First-principles data

Be3MgSeTe3 (space group R3m), -2.4% uniaxial strain along [0001] | HSE | calculated minimum direct band gap: 2.551 eV | strain energy: 5.011 meV atom⁻¹ | σ_uniaxial (tensile > 0): -2.848 GPa
SnFeAg2S4 (space group #42) | HSE | volume: 23.4 Å³ per atom; vs observed: SnFeAg2S4 (I-42m): volume 22.57 Å³/atom (diffraction)
AlNi2In (space group P63/mmc) | SevenNet-0 (machine-learned potential) | bulk elastic modulus: 115 GPa
TiRuAl2 (space group F-43m) | SCAN+rVV10 | calculated band gap: 0.51 eV
InLaF6 (space group #225) | vdW-DF3-opt1 | G_Hill: 25.48 GPa | modulus of elasticity (Hill average): 68.63 GPa | C11: 189.5 GPa | C12: 17.15 GPa | C44: 7.59 GPa
Ga2RhMg3 (space group #71), +1% uniaxial strain along [100] | GGA-PBEsol | D(E) averaged from about 0.2 eV below to about 0.2 eV above E_F: 0.460 states/eV per atom | strain energy: 0.139 meV atom⁻¹ | σ_uniaxial (tensile > 0): 0.301 GPa
CaB2C2 (space group #140) | SG4 | enthalpy of formation: -0.31 eV atom⁻¹
ZnInCd3 (space group Cm), on the lattice of ZnInGa3 | PET-OMAD-S (machine-learned potential) | lowest optical phonon frequency at Γ (imaginary shown as negative): 47.55 1/cm
tetragonal perovskite SRO (space group #140), +2% uniaxial strain along [001] | AM05 | magnetization M: 0.32 μB/atom; vs observed: unstrained SrRuO3 (perovskite): saturation moment per atom 0.32 μB (approximate, ground state)
NaGeCl3 (space group #161) | r²SCAN | cell parameter a: 7.183 Å | lattice constant c: 20.03 Å | density: 2.248 g/cm^3 | mean NN distance: 2.450 Å | distance from chlorine to the closest atom in its first coordination shell: 2.374 Å | maximum distance from Cl to its first-shell neighbors: 2.374 Å
CuPtLa2C (space group #123) | N12 | volume: 21.5 Å³ per atom
Al2Au2SeS3 (space group #8), on the lattice of Au2Ga2SeS3 | r²SCAN (remark: without LO-TO splitting) | top zone-centre optical mode: 418 1/cm